Volume, by material and method

C7H5NdO7S (P-1). Calculations give 10.66 Å³/atom with r2SCAN+rVV10. In the lab it is 10.90 Å³/atom (293 K, diffraction).

CePt2Sn2 (P4/nmm). Calculations give 22.51 Å³/atom with r2SCAN meta-GGA and 22.88 Å³/atom with GGA-PBE. Experiment gives 21.79 Å³/atom (diffraction).

NdZn (Pm-3m). Calculations give 24.7 Å³/atom with r2SCAN meta-GGA. Experiment gives 24.45 Å³/atom (diffraction).

SiBCNH3Cl5 (P21/m). Calculations give 19.31 Å³/atom with r2SCAN meta-GGA, 16.25 Å³/atom with DFT-LDA and 17.59 Å³/atom with r2SCAN+rVV10. Measurements give 18.13 Å³/atom (100 K, diffraction).

BaCr2O7 (C2/c). Calculations give 16.04 Å³/atom with r2SCAN+U and 16.04 Å³/atom with r2SCAN meta-GGA. Experiment gives 16.02 Å³/atom (diffraction).

Cd4SiS6 (Cc). Calculations give 23.39 Å³/atom with r2SCAN meta-GGA, 23.68 Å³/atom with HSE06 hybrid DFT and 24.28 Å³/atom with GGA-PBE. In the lab it is 22.78 Å³/atom (diffraction).

C6H4ClN3O4 (P21). Calculations give 10.64 Å³/atom with r2SCAN+rVV10. Experiment gives 11.03 Å³/atom (100 K, diffraction).

LiBa4Ga5Se12 (P-421c). Calculations give 28.71 Å³/atom with GGA-PBE, 28.07 Å³/atom with PBE0 and 28.1 Å³/atom with HSE06 hybrid DFT. In the lab it is 27.35 Å³/atom (93 K, diffraction).